Calculated properties

Calculations on tetragonal Ni2 S2 Tl1 in I4/mmm, No. 139 with DFT (r2SCAN) yield a volume of 18.2 Å³ per atom. Experimentally, Ni2 S2 Tl1 (I4/mmm) has a volume of 18.36 Å³/atom (diffraction).
Calculations on AlInO3 in R3c with DFT (r2SCAN) yield a lattice constant a of 5.145 Å and a lattice constant c of 13.32 Å.